Calculated properties

Task: estimate the revTPSS result for Al₃B₃N₄As₂ (P3m1, #156) (using the Al₃B₃N₄P₂ cell parameters).
Answer: calculated Eg 0.00 eV

Q: What does rigid-ion Morse (force field) give for MgZnO₂ (Ama2, #40)?
A: The cell volume per atom is 12.4 Å3/atom.

Task: estimate the r²SCAN result for SnSi₇ (P-43m, #215).
Answer: lowest zone-center optical phonon frequency (negative if imaginary) 106.1 cm⁻¹

Task: estimate the PBEsol+U result for CdCoF₄ (Cmmm, #65) (ferromagnetic configuration).
Answer: largest on-site spin moment 2.806 Bohr magnetons

Task: estimate the PBEsol result for Pb₂SSe (R-3m, #166) (+4.5% strain along [0001], no Poisson relaxation).
Answer: calculated minimum vertical band gap 0.451 eV
When unstrained PbS0.5Se0.5 (alloy, Fm-3m) is measured, the band gap is 0.33 eV (300 K).

Task: estimate the MACE-MPA-0 (machine-learned potential) result for Na₃MnCPO₇ (P2₁/m, #11) (-1% uniaxial deformation along [001]).
Answer: strain energy per atom 0.356 meV/atom and uniaxial stress (+ tensile, − compressive) -0.899 GPa

Q: What does AM05 give for HgTe (F-43m)?
A: The cell volume per atom is 35.3 Å3/atom.
As measured, HgTe (F-43m) has a volume of 33.70 Å³/atom (diffraction).

Task: estimate the PBE result for MgZnSe₂ (R-3m, #166) (+1% uniaxial deformation along [0001]).
Answer: strain energy per atom 0.618 meV/atom and uniaxial stress (+ tensile, − compressive) 1.047 GPa

Task: estimate the PET-OMat-S (machine-learned potential) result for cubic zirconium dioxide (Fm-3m, #225).
Answer: lowest zone-center optical phonon frequency (negative if imaginary) 224.5 cm⁻¹

Q: What does optB88-vdW give for InGaAlP3 (Imm2) (remark: doubtful: it includes the strain energy of another functional's geometry)?
A: The energy relative to the P3m1 (form 1) phase is -11.24 meV/atom.

Q: What does PBE give for Nb₂VN₃ (Cm, #8) (+3% strain along [001], no Poisson relaxation)?
A: The strain energy per atom is 14.83 meV/atom and the uniaxial stress (+ tensile, − compressive) is 15.19 GPa.

Q: What does LDA give for Cu₅NiSn₂ (Pmm2, #25) (-1.2% uniaxial deformation along [001]) (remark: doubtful)?
A: The strain energy per atom is 0.603 meV/atom.